rhombohedral SnGe6Si [R3m, no. 160], +2% biaxial strain in the (11-20) plane by DFT (PBEsol) => volume 25 Å³ per atom
In4YAl3N8 [Cm] by PET-MAD-S 1.6 (machine-learned potential) => volume 14 Å³ per atom
orthorhombic Sr4Sc2Ni2O9 [Fmmm, no. 69] by PBE+U => volume 15 Å³ per atom
SnGeTe2 [Pmc21] by rev-vdW-DF2 => volume 30 Å³ per atom
La3LuO6 [R-3] by DFT (PBE) => volume 17 Å³ per atom
ZrC [P63/mmc], started as P63/mmc by DFT (PBE) => volume 13 Å³ per atom [experiment: ZrC (Fm-3m): volume 12.98 Å³/atom (298 K, diffraction)]
cubic Nb3CrCo2B [Fd-3m, no. 227] by DFT (PBE) => volume 14 Å³ per atom
B2 ScAl by SevenNet-l3i5 (machine-learned potential) => volume 19 Å³ per atom